DFT results

Crystal; Symmetry; System; Method; Atomic volume [Å³/atom]; experimental value
ReCo3Ni2; P-62m; -; r²SCAN; 11.3; -
Sr3LuGaO6; R-3c; -; HSEsol; 13.6; -
NaCa3Dy2Ru6Si6; P4mm; -; r²SCAN; 20.1; -
TbPtGa; Pnma; -; r²SCAN; 19.5; volume 19.24 Å³/atom (diffraction)
Hf3Ti3BBi2; P-62m; -; r²SCAN; 19.3; -
Ba6Bi3O2; I4/mmm; -; r2SCAN+rVV10; 36.3; -
Ac2SbN; P4/nmm; -; r2SCAN+rVV10; 29.9; -
AgCu2NbSe4; P-42m; -; r²SCAN; 24.8; -
Y2AgGaO5; P-6m2; -; r²SCAN; 14.2; -
TaMo2SnN; P4/nmm; -; r²SCAN; 15.6; -
Ni9Si2As; P4/mmm; -; r²SCAN; 10.7; -
CoNi2; R-3m; -; r²SCAN; 10.6; -
Ba2Pd; P-3m1; -; r2SCAN+rVV10; 45.1; -
AlB2-type niobium diboride; P6/mmm; no spin; r²SCAN; 9.2; -
Mg11PdZr6O24; Cm; -; r²SCAN; 12.9; -
KRh4Ga2Bi2; P4/mmm; -; r²SCAN; 20.8; -